{"compound": "post-perovskite CaPtO₃", "system": "shear strain of +2.25% between the [100] and [010] directions", "method": "WC", "calculated band gap [eV]": 1.11}
{"compound": "Ba₂NiAg₃Si₂", "space_group": "P3m1", "system": "4 GPa", "method": "HSEsol+SOC", "density of states within about 0.2 eV of the Fermi level [states/eV per atom]": 0.308}
{"compound": "MgZn₅Te₆", "space_group": "P3m1", "method": "DFT-r2SCAN", "volume [Å³ per atom]": 29.4}
{"compound": "orthorhombic Bi₂Se₃", "space_group": "Pnma", "method": "LAK", "electron effective mass [electron masses]": 0.32, "expt.": "Bi2Se3 (R-3m): electron mass 0.16 m_e (density-of-states, from transport, extrapolated to band edge)"}
{"compound": "C₂₈H₁₆S₂", "space_group": "P2₁/c", "method": "PET-OMAD-S+D3(BJ) (machine-learned potential)", "lowest optical phonon at the zone centre (negative if imaginary) [cm⁻¹]": 23.95}
{"compound": "Sc₄Pd₃Au", "space_group": "Pm", "method": "DFT-HSE06", "calculated band gap [eV]": 0.00}
{"compound": "HfZrMo₄O₁₆", "space_group": "Pm", "system": "biaxial ε∥ = -0.8%, (001) plane", "method": "DFT-PBEsol", "volume [Å³ per atom]": 17.7}
{"compound": "lime (CaO)", "method": "HSE12", "volume [Å³ per atom]": 13.7, "expt.": "volume 13.92 Å³/atom (298 K, diffraction)"}
{"compound": "Sc₃Hf₂TaCo₆", "space_group": "Cmmm", "method": "DFT-PBEsol", "remark": "without LO-TO splitting", "highest zone-center phonon [cm⁻¹]": 261}
{"compound": "Mg₅Sn₂", "space_group": "C2/m", "method": "PET-OMAD-S (machine-learned potential)", "remark": "without LO-TO splitting", "highest zone-center phonon [cm⁻¹]": 240}
{"compound": "8H-SiC", "system": "biaxial ε∥ = -2.4%, (11-20) plane", "method": "DFT (LDA)", "electron effective mass [electron masses]": 0.38, "expt.": "unstrained SiC (α, wurtzite, P63mc): electron mass 0.6 m_e"}
{"compound": "Ga₂Al₂NP₃", "space_group": "P3m1", "method": "DFT-PBEsol", "volume [Å³ per atom]": 17.7}
{"compound": "L12 CoPt₃", "method": "DFT-HSE06", "bulk modulus [GPa]": 222}
{"compound": "Hf4Se7Te", "space_group": "P3m1", "system": "on the lattice of Pt4Se7Te", "method": "r2SCAN+D3(BJ)", "mean distance to the nearest neighbour [Å]": 2.618, "mean distance from the Hf site to its 6 nearest neighbours [Å]": 2.627}
{"compound": "Co₂Ni", "space_group": "Pnma", "method": "DFT-PBEsol", "formation energy [eV per atom]": 0.00}
{"compound": "γ-InSe", "space_group": "R3m", "method": "HSE06+D3(BJ)", "remark": "doubtful: it includes the strain energy of another functional's geometry", "energy relative to the P63/mmc structure [meV/atom]": -1.64}
{"compound": "CO2", "space_group": "Pbcn", "system": "at 3 GPa", "method": "DFT (LDA)", "remark": "doubtful: the pseudopotential, basis or grid may have caused an error", "electron effective mass [electron masses]": 2.23}
{"compound": "Mo2NbW5", "space_group": "Cmmm", "method": "optPBE-vdW", "volume [Å³ per atom]": 16.4}
{"compound": "MgCdHgS₃", "space_group": "C222", "method": "DFT-r2SCAN", "electron effective mass [electron masses]": 0.18}
{"compound": "Sc3SiS2", "space_group": "Immm", "method": "DFT-r2SCAN", "density of states within about 0.2 eV of the Fermi level [states/eV per atom]": 0.292}
{"compound": "Cd2HgZnS4", "space_group": "Pm", "system": "Pm order with 46% unlike pairs", "method": "Stillinger-Weber (force field)", "energy relative to the Pm order with 62% unlike pairs [meV/atom]": -1.146}
{"compound": "Ti₂SiAsTe₂", "space_group": "P-4m2", "method": "DFT (LDA)", "formation energy [eV per atom]": -0.70}
{"compound": "Y3RuSn3Ge2", "space_group": "P-62m", "method": "PET-MAD-S 1.6 (machine-learned potential)", "remark": "without LO-TO splitting", "highest zone-center phonon [cm⁻¹]": 206}
{"compound": "FeAu₂In", "space_group": "Pmmm", "system": "+1.5% strain applied along the [100] axis", "method": "PBEsol+DMFT", "largest lasting moment of a d shell in the paramagnet [μB]": 2.439, "largest instantaneous moment of a d shell [μB]": 2.639}
{"compound": "GeSi₂C₃", "space_group": "P3m1", "method": "DFT-r2SCAN", "density of states within about 0.2 eV of the Fermi level [states/eV per atom]": 0.232}
{"compound": "MgLi₂SiS₄", "space_group": "I-42m", "method": "DFT (LDA)", "bulk modulus [GPa]": 49}
{"compound": "AgAlTe₂", "space_group": "Amm2", "method": "SOGGA", "reflectance at 589 nm [%]": 31.39, "refractive index at 589 nm": 3.397, "extinction coefficient at 589 nm": 0.686, "refractive index at 193 nm": 1.257, "extinction coefficient at 193 nm": 2.030}
{"compound": "Ca₅Pt₂Sn", "space_group": "I4/mcm", "method": "DFT-PBEsol", "density of states within about 0.4 eV of the Fermi level [states/eV per atom]": 0.510, "shear modulus (Hill average) [GPa]": 20.94, "Young's modulus (Hill average) [GPa]": 54.07, "elastic constant C11 [GPa]": 68.64, "elastic constant C12 [GPa]": 38.81, "elastic constant C13 [GPa]": 30.82}
{"compound": "Rb2SrCaAsP", "space_group": "Pm", "system": "-1.5% uniaxial strain along [100]", "method": "SevenNet-0+D3(BJ) (machine-learned potential)", "energy relative to the unstrained cell [meV/atom]": 0.460, "uniaxial stress, positive in tension [GPa]": -0.244}
{"compound": "Cu₂CdSnTe₄", "space_group": "I-42m", "system": "+1.5% strain applied along the [100] axis", "method": "SOGGA", "energy relative to the unstrained cell [meV/atom]": 0.669, "uniaxial stress, positive in tension [GPa]": 0.520}
{"compound": "MnCuNi₂Al₄", "space_group": "P4/mmm", "method": "DFT-r2SCAN", "formation energy [eV per atom]": -0.48}
{"compound": "Ni₂Co₇", "space_group": "Immm", "system": "at the lattice parameters of Ni₂Cu₇", "method": "optPBE-vdW", "density of states within about 0.2 eV of the Fermi level [states/eV per atom]": 1.177, "spin polarisation near the Fermi level [%]": -74.17, "largest spin moment on one atom [μB]": 1.689}